Computed values

According to LAK, Si-wadeite (K2Si4O9) has an atomic volume of 12.0 Å³/atom. In the lab, K2Si4O9 (P63/m) shows a volume of 12.00 Å³/atom (diffraction).
According to HSE06, cubic SiB6 has an atomic volume of 9.9 Å³/atom. As measured, it has a volume of 10.06 Å³/atom (diffraction).
At the vdW-DF2 level, InBiBa2Se5 (space group Cmc21) shows an atomic volume of 34.0 Å³/atom. When InBiBa2Se5 (Cmc21) is measured, the volume is 30.29 Å³/atom (293 K, diffraction).
At the vdW-DF3-opt2 level, TlCr5Se8 (space group C2/m) shows an atomic volume of 20.3 Å³/atom. In the lab, it shows a volume of 20.76 Å³/atom (diffraction).
At the LDA level, baghdadite (ZrCa3Si2O9) shows an atomic volume of 12.5 Å³/atom. In the lab, it shows a volume of 13.05 Å³/atom (diffraction).
At the vdW-DF2 level, covellite CuS (space group P63/mmc) shows an atomic volume of 19.1 Å³/atom. In experiments on it, the volume is 16.82 Å³/atom (55 K, diffraction).
According to r2SCANh, orthorhombic AlYO3 has an atomic volume of 10.1 Å³/atom. Experiment gives AlYO3 (P63/mmc) a volume of 12.34 Å³/atom (diffraction).
According to SCAN, SbO2 (space group Pna21) has an atomic volume of 13.0 Å³/atom. In experiments on it, the volume is 12.83 Å³/atom (diffraction).
According to PBE0, CdYb2S4 thiospinel has an atomic volume of 24.6 Å³/atom. As measured, it has a volume of 24.24 Å³/atom (diffraction).
At the r2SCAN level, beta-MgMoO4 (space group C2/m) shows an atomic volume of 13.4 Å³/atom. When MgMoO4 (C2/m) is measured, the volume is 13.23 Å³/atom (293 K, diffraction).
At the PBE+D3 level, demicheleite-(I) (BiSI) shows an atomic volume of 29.9 Å³/atom. In the lab, it shows a volume of 29.62 Å³/atom (diffraction).
At the PBE level, CsVO3 (space group Pbcm) (remark: it relaxed far from the starting structure) shows an atomic volume of 22.9 Å³/atom. As measured, it has a volume of 19.11 Å³/atom (diffraction).
At the MS2 level, WB4 (space group P63/mmc) shows an atomic volume of 8.2 Å³/atom.
According to BEEF-vdW, Th2Se5 (space group Pbcn) has an atomic volume of 25.2 Å³/atom. As measured, it has a volume of 24.07 Å³/atom (diffraction).
At the r2SCAN0 level, Cu2BaGeS4 (space group P3121) shows an atomic volume of 21.7 Å³/atom. When Cu2BaGeS4 (P31) is measured, the volume is 21.65 Å³/atom (diffraction).
According to optB86b-vdW, NbI5 (space group P-1) has an atomic volume of 37.8 Å³/atom. When it is measured, the volume is 37.95 Å³/atom (diffraction).
At the r2SCAN level, demicheleite-(Cl) (BiSCl) (space group Pnma) shows an atomic volume of 27.1 Å³/atom. Experimentally, BiSCl (Pnma) has a volume of 25.33 Å³/atom (diffraction).
At the HSE06+D3 level, BiCu3S3 (space group P212121) shows an atomic volume of 17.7 Å³/atom. Measurements on it find a volume of 19.26 Å³/atom (diffraction).
At the HSEsol level, Er3Al5O12 (space group Ia-3d) shows an atomic volume of 10.4 Å³/atom. When Er3Al5O12 (Ia-3d) is measured, the volume is 10.78 Å³/atom (293 K, diffraction).
According to HSE06+D3, Fe2P-type Pd2Ge has an atomic volume of 14.2 Å³/atom.
According to LDA, AgNbO3 (space group Pbcm) has an atomic volume of 11.6 Å³/atom. Measurements on it find a volume of 12.15 Å³/atom (292 K, diffraction).
According to LAK, Na2SiO3 (space group Cmc21) has an atomic volume of 12.6 Å³/atom. In experiments on it, the volume is 12.58 Å³/atom (diffraction).
According to HSE06, ZrSeS (space group P3m1) has an atomic volume of 27.1 Å³/atom.
According to PBE, half-Heusler FeNbSb has an atomic volume of 17.6 Å³/atom.